GaTaO4 (space group F-43m)
functional: optB86b-vdW
volume per atom: 25.4 Å³/atom

AlNiCo$_{2}$ (space group P4/mmm, No. 123), -1% uniaxial strain along [110]
functional: r²SCAN
volume per atom: 11.2 Å³/atom

CdSn$_{4}$SeTe$_{4}$ (space group R3m, No. 160)
functional: HSE12
volume per atom: 31.1 Å³/atom

Li$_{4}$Cs$_{4}$PoTe$_{3}$ (space group I4mm, No. 107)
functional: PET-MAD-S 1.6 (machine-learned potential)
volume per atom: 35.7 Å³/atom

AlRuTa$_{2}$ (space group Immm, No. 71)
functional: HSE06
volume per atom: 15.9 Å³/atom

BiCdRbBr$_{3}$Cl$_{3}$ (space group P1, No. 1)
functional: SOGGA
volume per atom: 35.0 Å³/atom

AlMo$_{2}$WN$_{4}$ (space group P3m1, No. 156)
functional: r2SCAN+SOC
volume per atom: 11.4 Å³/atom

LaBrI$_{2}$ (space group P2$_{1}$/m, No. 11)
functional: r2SCAN+D3(BJ)
volume per atom: 36.3 Å³/atom

ordered Mg$_{0.5}$Cd$_{0.5}$F$_{2}$ (space group I4$_{1}$md, No. 109)
functional: PET-MAD-S 1.6 (machine-learned potential)
volume per atom: 13.0 Å³/atom

ordered MgSi$_{0.5}$Ge$_{0.5}$As$_{2}$ (space group I$\bar{4}$, No. 82)
functional: HSE06
volume per atom: 24.1 Å³/atom

Cu$_{4}$ScMg (space group F$\bar{4}$3m, No. 216)
functional: SevenNet-l3i5 (machine-learned potential)
volume per atom: 14.7 Å³/atom

ZrY$_{2}$N$_{2}$ (space group R$\bar{3}$m, No. 166)
functional: HSE06+D3(BJ)
volume per atom: 16.1 Å³/atom

NbV2In (space group P4/mmm)
functional: GGA-PBEsol
volume per atom: 16.1 Å³/atom

RuLaBN (space group P4/nmm, No. 129)
functional: MACE-MPA-0 (machine-learned potential)
volume per atom: 14.1 Å³/atom

Bi$_{2}$Sr$_{3}$O$_{8}$ (space group R$\bar{3}$m, No. 166)
functional: PET-OMAD-S (machine-learned potential)
volume per atom: 16.7 Å³/atom

SnPbSeS (space group Pmm2, No. 25)
functional: r²SCAN
volume per atom: 27.4 Å³/atom

α-CdSO4 (space group Pmn21), at 2 GPa
functional: SCAN+rVV10
volume per atom: 11.7 Å³/atom
measured: CdSO4 (Pmn21) at ambient pressure: volume 12.12 Å³/atom (diffraction)

Ti$_{2}$TaZr (space group Fm$\bar{3}$m, No. 225)
functional: MACE-MPA-0 (machine-learned potential)
volume per atom: 18.6 Å³/atom

Al$_{2}$LuSi$_{2}$ (space group P$\bar{3}$m1, No. 164), +0.8% biaxial strain in the (0001) plane
functional: mBEEF
volume per atom: 19.3 Å³/atom

V$_{2}$TiBaO$_{8}$ (space group P$\bar{3}$m1, No. 164)
functional: HSE06
volume per atom: 15.5 Å³/atom

BiTlSTe (space group R3m, No. 160)
functional: PET-OMAD-S (machine-learned potential)
volume per atom: 29.7 Å³/atom

Sr2Cu3O5 (space group Cmmm)
functional: HSE06
remark: doubtful: it relaxed to a cell whose proportions differ from the given one's by over 8%
volume per atom: 13.5 Å³/atom

Cd$_{3}$RuFe$_{2}$ (space group P4/mmm, No. 123)
functional: HSEsol
remark: doubtful: the cell isn't fully relaxed
volume per atom: 16.3 Å³/atom

PtSeSO8 (space group Cm)
functional: r2SCAN+D3(BJ)
volume per atom: 13.6 Å³/atom

Cd$_{3}$SSe$_{2}$ (space group Cc, No. 9)
functional: Stillinger-Weber (force field)
volume per atom: 26.7 Å³/atom

AlCu$_{2}$Mo (space group P4mm, No. 99)
functional: r²SCAN
volume per atom: 13.2 Å³/atom

ordered Ba$_{3.5}$Ca$_{0.5}$Cd (space group P1, No. 1)
functional: r2SCAN+D3(BJ)
volume per atom: 49.9 Å³/atom

TaZrTiS$_{6}$ (space group P3m1, No. 156)
functional: r2SCAN+D3(BJ)
volume per atom: 20.3 Å³/atom

AlLuY2O6 (space group R-3, No. 148), -2% biaxial strain in the (10-10) plane
functional: SevenNet-l3i5+D3(BJ) (machine-learned potential)
volume per atom: 11.7 Å³/atom

Sc$_{2}$Y$_{2}$Ge$_{2}$N (space group I4/mmm, No. 139)
functional: HSE06
volume per atom: 19.9 Å³/atom

CuTaN$_{2}$ (copper tantalum nitride) (space group I4$_{1}$/amd, No. 141)
functional: HSE06
volume per atom: 10.9 Å³/atom
measured: CuTaN2 (R-3m): volume 12.38 Å³/atom (293 K, diffraction)

Ta8MnMo (space group P-1)
functional: HSE06
volume per atom: 17.1 Å³/atom